| crystal | symmetry | case | method | remark | result | expt. |
|---|---|---|---|---|---|---|
| delafossite ScAgO2 | R-3m | - | LDA | doubtful: it includes the strain energy of another functional's geometry | formation energy per atom -2.5 eV/atom | - |
| Cs3NaS2 | P-4m2 | - | PET-OMat-S (machine-learned potential) | without LO-TO splitting | highest optical phonon frequency at Γ 168 cm⁻¹ | - |
| Nb2S3Te | - | isolated sheet, uniaxial strain of +1.6% parallel to the shortest primitive vector | LDA | doubtful | workfunction 5.9 eV | - |
| Sc3InSe3S3 | R3 | - | HSE | - | theoretical band-gap energy 2.0 eV | - |
| LaCr2AlO6 | R3 | - | MACE-MPA-0+D3(BJ) (machine-learned potential) | not the ground state | C44 71.53 GPa; ν (Hill average) 0.319; longitudinal acoustic velocity (polycrystalline average) 7.402 km/s; transverse elastic wave velocity in the polycrystal 3.818 km/s; Debye characteristic temperature from elastic data 571.9 K | - |
| NdScAs | I4/mmm | - | SevenNet-l3i5 (machine-learned potential) | - | V/N 24 Å^3/atom | - |
| monoclinic CaGe2O5 | - | - | r²SCAN | - | V/N 11 Å^3/atom | CaGe2O5 (P1): volume 11.28 Å³/atom (diffraction) |
| 1T-HfS2 | P-3m1 | - | r²SCAN+D3(BJ) | - | ρ_calc 6.054 g/cm^3; avg. NN distance rNN 2.534 angstrom; unit-cell edge length a 3.620 angstrom; unit cell dimension c 5.864 angstrom; ⟨d⟩ from the S site to its 3 NNs 2.534 angstrom | density 6.03 g/cm³, a = 3.64 Å (hexagonal) |
| CaIrGaSn | Cmc21 | - | SevenNet-0 (machine-learned potential) | - | formation energy per atom -0.6 eV/atom | - |
| Ag12In3Sn | P4/mmm | - | r²SCAN | - | bulk modulus B0 91 GPa | - |
| bixbyite indium sesquioxide | - | biaxial ε∥ = +1.5%, (111) plane | SevenNet-l3i5 (machine-learned potential) | - | V/N 14 Å^3/atom | unstrained In2O3 (Ia-3): volume 12.94 Å³/atom (diffraction) |
| epsilon-InSe | P-6m2 | +2.4% uniaxial strain along [11-20] | GW (G0W0 from HSE06) | - | theoretical direct band gap 1.362 eV | unstrained InSe (P-6m2): band gap 1.31 eV (4 K, near-band-edge photoluminescence peak) |